Computed values

* Na2PtH4 in I4/mmm, -1.5% biaxial strain in the (100) plane: DFT (PBE) calculated smallest direct gap 2.195 eV
* Pb₃ZrTi₂O₉ in Pmm2, +2% (100) biaxial strain: DFT (PBE) calculated band gap 2.02 eV
* Li₆MnO₄ in P4₂/nmc: PBE+U largest spin moment on one atom 4.500 μB
* ordered In₀.₅Sc₀.₅N in P3m1, under an applied pressure of 6 GPa: revTPSS calculated band gap 1.41 eV
* Au₄MnO₄ in I4̄2m, -1.5% strain applied along the [001] axis: DFT (PBE) mean transverse strain 0.597 %
* tetragonal AgI in P4/nmm, biaxially strained by +3% in the (001) plane, cell otherwise fixed: PBE+D3(BJ) energy relative to the unstrained cell 6.156 meV/atom, mean in-plane stress, positive in tension 1.097 GPa
* rutile HfO₂: PET-MAD-S 1.6 (machine-learned potential) shear modulus (Hill average) 108.7 GPa, Young's modulus (Hill average) 280.6 GPa, elastic constant C11 283.5 GPa, elastic constant C12 192.5 GPa, elastic constant C13 156.0 GPa, elastic constant C33 461.2 GPa [experiment: HfO2 (P21/c): shear modulus 109.2 GPa (powder, sonic resonance at room temperature); HfO2 (phase not stated): Young's modulus 220 GPa]
* MnFe3B4 in Pm: DFT (PBEsol) formation energy -0.46 eV/atom
* MnN in Fm-3m: WC (remark: not the ground state) volume 8.4 Å³/atom
* Na2LiNbO4 in P-6m2: r2SCAN meta-GGA (remark: doubtful: it includes the strain energy of another functional's geometry) formation energy -2.05 eV/atom
* BaSrTi2O6 in Pm: DFT (PBE) calculated band gap 1.93 eV [experiment: Ba0.5Sr0.5TiO3 (alloy, Pm-3m): optical gap 3.2 eV (film, spin-coated at 8000 rpm on Si, annealed at 850 C, Tauc plot from reflectance)]
* ordered PbS₀.₅Se₀.₅ in P3m1: PET-OMAD-S (machine-learned potential) volume 33.3 Å³/atom
* β-LiAg in Pm3̄m, +1% strain applied along the [110] axis: DFT (PBE) density of states within about 0.2 eV of the Fermi level 0.294 states/eV per atom
* ordered Mg₂Sn₀.₅Si₀.₅O₄ in F4̄3m, -1.5% (001) biaxial strain: r2SCAN meta-GGA (remark: doubtful) hole mass (harmonic mean over directions) 3.087 m_e
* InGaO₃ in R32, -1.2% (0001) biaxial strain: RPBE energy relative to the unstrained cell 3.632 meV/atom, mean in-plane stress, positive in tension -4.020 GPa
* KLiTa2O6 in C2, +1% biaxial strain in the (010) plane: DFT (PBEsol) electron effective mass 2.05 m_e
* TiSiO₄ in Cmmm, -1.5% (001) biaxial strain: DFT-LDA lattice constant a 6.101 Å, lattice constant b 6.148 Å, lattice constant c 2.796 Å, density 4.432 g/cm³, mean distance to the nearest neighbour 1.799 Å, shortest distance from Si to its first shell of neighbours 1.763 Å
* BiAl3O6 in R3: DFT (PBE) formation energy -2.43 eV/atom
* ordered PbTe₀.₇₅Se₀.₂₅, isolated sheet: r²SCAN+rVV10 (remark: doubtful) electron affinity 3.36 eV
* bcc Pb: DFT (PBE) density of states within about 0.2 eV of the Fermi level 0.604 states/eV per atom, mean Fermi velocity 12.78 10⁵ m/s, Drude plasma energy (mean over directions) 9.232 eV, resistivity times mean free path, ρλ (mean over directions) 7.843 10⁻¹⁶ Ω m² [experiment: Pb (Fm-3m): plasma energy 7.36 eV (Drude fit by eye to infrared optical constants)]
* TaTe₄ in P4/mcc: DFT (PBEsol) lattice constant a 6.513 Å, lattice constant c 6.783 Å, density 7.979 g/cm³, mean distance to the nearest neighbour 2.866 Å [experiment: a = 6.515, c = 6.811 Å (X-ray diffraction)]
* BaMoO₂S in P4/mmm: DFT (PBEsol) formation energy -1.87 eV/atom
* GeO in Cmc2₁, under an applied pressure of 2 GPa: rev-vdW-DF2 lattice constant a 4.451 Å, lattice constant b 4.692 Å, lattice constant c 10.82 Å, density 5.209 g/cm³, mean distance to the nearest neighbour 1.956 Å, shortest distance from O to its first shell of neighbours 1.956 Å
* BAlP₂ in R3m: HSE06@PBE calculated band gap 1.18 eV
* MnCrAl₂ in Fm3̄m: MACE-MPA-0 (machine-learned potential) (remark: without LO-TO splitting) highest zone-center phonon 281 cm-1
* Pd₂CuIn in P3m1: DFT (PBEsol) volume 15.8 Å³/atom
* Rb₂BiNbO₆ in Fm3̄m: DFT (PBEsol) formation energy -1.87 eV/atom
* Ge5Sn3 in P3m1, -3.6% uniaxial strain along [0001]: GFN1-xTB (tight binding) energy relative to the unstrained cell 10.53 meV/atom, uniaxial stress, positive in tension -3.442 GPa
* AuCuNiSn in Pmm2: DFT (PBEsol) density of states within about 0.2 eV of the Fermi level 0.424 states/eV per atom
* ordered Ga₀.₈Al₀.₂P₀.₆As₀.₄ in Cm: PET-OMAD-S (machine-learned potential) shear modulus (Hill average) 41.52 GPa, Young's modulus (Hill average) 104.7 GPa, Poisson's ratio (Hill average) 0.261, Vickers hardness (empirical estimate) 6.269 GPa, longitudinal speed of sound in a polycrystal 5.459 km/s, transverse speed of sound in a polycrystal 3.105 km/s
* cristobalite-type BAsO4 in I-4, -0.75% biaxial strain in the (110) plane: DFT (PBEsol) calculated smallest direct gap 4.829 eV
* SrHgO₂ in Pnma: DFT (PBEsol) volume 15.6 Å³/atom [experiment: SrHgO2 (P3221): volume 20.14 Å³/atom (diffraction)]